Computed values

zinc-blende GaP (space group F-43m)
functional: HSE06@PBE
theoretical min. direct gap: 3.059 eV
measured: smallest direct gap = 2.78 eV (zincblende, 300 K)

rhombohedral ordered GaP0.25As0.75 (space group R3m), -0.5% (0001) biaxial strain
functional: r²SCAN+D4
theoretical min. direct gap: 0.932 eV
measured: GaP0.25As0.75 (alloy, F-43m): band gap = 1.72 eV (film, photoluminescence)